1. ullmannite-type IrBiS: DD-PBE0+SOC calculated direct band gap 1.168 eV
2. Rb₂LiAlF₆ (P3̄m1, trigonal): DFT (LDA) calculated direct band gap 6.614 eV
3. ordered In₀.₇₅Ga₀.₂₅As (P4̄m2, tetragonal): DFT-HSE06 calculated direct band gap 0.556 eV [lab value: In0.75Ga0.25As (alloy, F-43m): band gap 0.57 eV (12 K, band-to-band photoluminescence peak)]
4. Ba₂MgS₃ (P3̄m1, trigonal): DFT-HSE06 calculated direct band gap 3.325 eV
5. Cd₂HgSeTe₂ (Cm, monoclinic), +3.38% shear strain between [001] and [010]: DSH calculated direct band gap 0.998 eV
6. ordered Cd₀.₅Zn₀.₅Ga₂O₄ (R3m, rhombohedral): DFT-HSE06 calculated direct band gap 2.700 eV
7. ScYN₂ (Pmmm, orthorhombic): r²SCANh calculated direct band gap 1.030 eV
8. CN (Pnnm), +1% biaxial strain in the (010) plane: DFT-HSE06 calculated direct band gap 5.871 eV